DFT results

K2CN2 (potassium cyanamide) [C2/m]
functional: r2SCAN
formation energy: -0.60 eV per atom

AlP [P63mc]
functional: G₀W₀@r²SCAN
theoretical least direct gap by G0W0 with spin-orbit coupling: 3.80 eV
theoretical excess of the least direct gap over the band gap by G0W0 with spin-orbit coupling: 0.82 eV

F2NbO4W [P4/mmm]
functional: optB86b-vdW
formation energy: -2.56 eV per atom

AlGaO3 [Cc]
functional: r2SCAN
largest coupling of a longitudinal thickness vibration: 4.9 %
largest longitudinal piezoelectric strain coefficient: 9.4 pC/N
largest longitudinal piezoelectric stress coefficient: 0.55 C/m²
largest transverse coefficient e31,f of a clamped film: 0.67 C/m²
largest longitudinal piezoelectric voltage coefficient: 165.6 mV m/N
largest harvesting figure e31,f²/ε: 7.5 GPa

CCTO (calcium copper titanate)
functional: r²SCAN+U
net magnetic moment: 0.00 μB per atom

LaSF [P4/nmm]
functional: HSE06
theoretical band gap: 2.41 eV
experiment: optical gap 3.0 eV (tetragonal, PbFCl type, diffuse reflectance)

Al3BrGe3Na4O12 [P-43n]
functional: r2SCAN
volume: 16.3 Å³ per atom
experiment: volume 16.35 Å³/atom (diffraction)

BiPoSb [P3m1]
functional: r²SCAN+rVV10
formation energy: -0.07 eV per atom

NaO2Ti [Pmmn]
functional: r2SCAN
density: 4.05 g/cm³
cohesive energy: 5.52 eV/atom
states at Fermi level: 0.167 per eV per atom

Be3TeSe2 [Cc], (101) surface
functional: r²SCAN+rVV10
surface energy: 0.63 J/m²

Ba2CeS4 [Pbam], (101) surface
functional: r²SCAN+rVV10
surface energy: 0.68 J/m²

BIr3LaSi [P-6m2], (11-21) face
functional: r2SCAN
surface energy: 1.60 J/m²

BaCd17Pb [R3m]
functional: r2SCAN
formation energy: -0.09 eV per atom

Sc2Mg2O [Fd-3m]
functional: r²SCAN+rVV10
density: 2.48 g/cm³
energy above competing phases: 24 meV/atom
cohesive energy: 4.29 eV/atom
states at Fermi level: 0.49 per eV per atom

Be3V2O8 (beryllium orthovanadate) [C2]
functional: HSEsol
volume: 9.5 Å³ per atom

GaTe (gallium telluride) [I4/mcm]
functional: r²SCAN+rVV10
theoretical band gap: 0.15 eV
experiment: GaTe (monoclinic, C2/m): band gap 1.8 eV (direct)

Nb12SbSn3 [Fm-3]
functional: r2SCAN
net magnetic moment: 0.04 μB per atom

PdS2 (palladium disulfide) [C2/c], temperature: 600, bands: hse06, carriers: electrons, doping: 19
functional: strained cells' levels (r²SCAN, without spin-orbit coupling)
electrons' deformation potential: 1.8 eV

N2Na2O3 [P-1], gap: G0W0
functional: G₀W₀@r²SCAN
theoretical least direct gap by G0W0, before the exciton: 6.30 eV

B2O5Sn [P21/c]
functional: HSE06
net magnetic moment: 0.00 μB per atom

Ag2AsBiNi2O12V2 [I41/acd]
functional: r²SCAN+U
shear modulus: 44 GPa
Young's modulus: 117 GPa

As2CdP2Si2Zn [P1]
functional: r2SCAN
formation energy: -0.28 eV per atom

NaGa3N3H [P3m1], temperature: 300
functional: HSE06
lattice thermal conductivity in its best direction at 300 K by the Boltzmann equation in HSE06: 44.58 W/(m K)
mean lattice thermal conductivity with one isotope of each element at 300 K by the Boltzmann equation in HSE06: 33.39 W/(m K)
share of the heat-carrying phonons' scattering that is by four-phonon collisions at 300 K by the Boltzmann equation in HSE06: 10.2 %
free path beyond which half of the heat is carried at 300 K by the Boltzmann equation in HSE06: 57.0 nm
lattice thermal conductivity along a at 300 K by the Boltzmann equation in HSE06: 44.58 W/(m K)
lattice thermal conductivity along b at 300 K by the Boltzmann equation in HSE06: 44.58 W/(m K)

CsInO2 [Pna21]
functional: r²SCAN+rVV10
density: 5.56 g/cm³
cohesive energy: 4.00 eV/atom

N5TaY4 [I4/m]
functional: r2SCAN
width of the clear window above the lowest plasmon: 0.53 eV
width of the hyperbolic range of photon energy: 0.00 eV
chroma C*: 43
lightness L*: 41
redness a*: 42
yellowness b*: -11

MgAl3SiP5 [P21]
functional: r2SCAN
electronic permittivity: 7.52
lowest optical vibration at Γ: 75 cm⁻¹
highest vibration at Γ, with the longitudinal shift: 517 cm⁻¹
mean frequency of the polar vibrations: 417 cm⁻¹

PtTe [R-3m]
functional: r²SCAN+D4
bulk modulus: 50 GPa

VPS3 [C2/m]
functional: r²SCAN+rVV10
density: 3.07 g/cm³
energy above competing phases: -41 meV/atom
cohesive energy: 4.32 eV/atom

AlCs3O3 [P21/c], temperature: 300
functional: HSE06
lattice thermal conductivity along c at 300 K by the Boltzmann equation in HSE06: 0.63 W/(m K)

Fe3MnO16P4 [Pc]
functional: Boltzmann equation in r²SCAN+U
share of the lattice thermal conductivity that is tunnelling between modes at 300 K by the Boltzmann equation in r2SCAN+U: 10.00 %
mean width of the phonons, as a share of their frequency, in r2SCAN+U at 300 K: 1.8 %

Cr2O3 (chromia) [C2/m]
functional: r²SCAN+U
net magnetic moment: 0.00 μB per atom

RuTcY [Ima2], (110) face
functional: r2SCAN
surface energy: 1.83 J/m²